First-principles data

compound; symmetry; system; method; remark; result; expt.
rhombohedral ScCuO₂; -; (112̄0) facet, film 8.0 angstroms in thickness; vdW-DF3-opt2; doubtful: it includes the strain energy of another functional's geometry; surface energy per unit area 1.3 J/m^2; -
BaInTaO₅; -; (110) surface slab, approximately 11 Å thick, indexed in the unit cell of the ordered structure; HSE06 hybrid DFT; -; calculated band-gap energy 4.2 eV; -
Sr₂CaIr; #62; cobalt on the iridium site (Co_Ir), site fraction 1/8; HSE06 hybrid DFT; -; substitution energy E_sub 2.7 eV; -
CsLaTe₂; #160; -; GGA-PBEsol; -; "calculated largest gap near E_F 1.644 eV; calculated energy of the lowest unoccupied state relative to the highest occupied state 1.644 eV"; -
Ga2Sn2Bi; I4/mmm; -; WC; -; enthalpy of formation 0.1 eV atom⁻¹; -
barium disilicide; #191; copper on the silicon site (Cu_Si), site fraction 1/24; r2SCAN-L; doubtful: it includes the strain energy of another functional's geometry; substitution energy E_sub -1.0 eV; -
CoI₃; #148; -; evGW0@r2SCAN; -; calculated band-gap energy 2.1 eV; -
Pb₅Se₄Te; #139; -; GGA-PBEsol; -; "C44 16.19 GPa; isotropic Poisson ratio (VRH) 0.262; longitudinal sound speed in the polycrystalline material 3.284 km s⁻¹; polycrystalline transverse sound velocity 1.865 km s⁻¹; Debye temperature Θ_D from the average sound velocity 199.9 K"; -
HfIrCoAl; F-43m; neutral Co-on-Hf antisite, 32-atom cell; GGA-PBEsol; -; "D(E) averaged from about 0.4 eV below to about 0.4 eV above E_F 0.512 states/eV per atom; spin polarisation in the vicinity of the Fermi level 8.52 %; net μ_spin per cell 9.219 μ_B; largest local spin magnetic moment μ_spin 1.244 μ_B"; -
Si₃CGe₂; #20; -; r2SCANh; -; "calculated largest gap near E_F 1.027 eV; calculated energy of the lowest unoccupied state relative to the highest occupied state 1.027 eV"; -
Ti₂AlN; #160; -; HSE12s; -; D(E) averaged from about 0.4 eV below to about 0.4 eV above E_F 0.348 states/eV per atom; -
sodium nickel oxide; #59; (010) facet, film 9.0 angstroms in thickness; r2SCAN+rVV10; -; valence band maximum below the vacuum level 4.2 eV; -
zinc selenide; #160; neutral zinc vacancy (V_Zn) (site 2 of 4), supercell size: 32 atoms, chemical potential limit: Se-rich; GGA-PBEsol; -; E_form 1.8 eV; -
Sc₃Pd₂PtSn₃; #174; -; r2SCAN meta-GGA; -; calculated band-gap energy 0.0 eV; -
PdNiSn; -; (010) surface slab, ~9 Å thick, indexed on the ordered crystal's axes, outermost Pd replaced by Au; r2SCAN meta-GGA; -; D(E) averaged from about 0.2 eV below to about 0.2 eV above E_F 0.445 states/eV per atom; -
tellurium; #19; antimony substitutional (Sb_Te) (site 2 of 4), site fraction 1/32; r2SCAN meta-GGA; -; "calculated largest gap near E_F 0.676 eV; calculated energy of the lowest unoccupied state relative to the highest occupied state 0.000 eV"; undoped Te (P3221): band gap 0.33 eV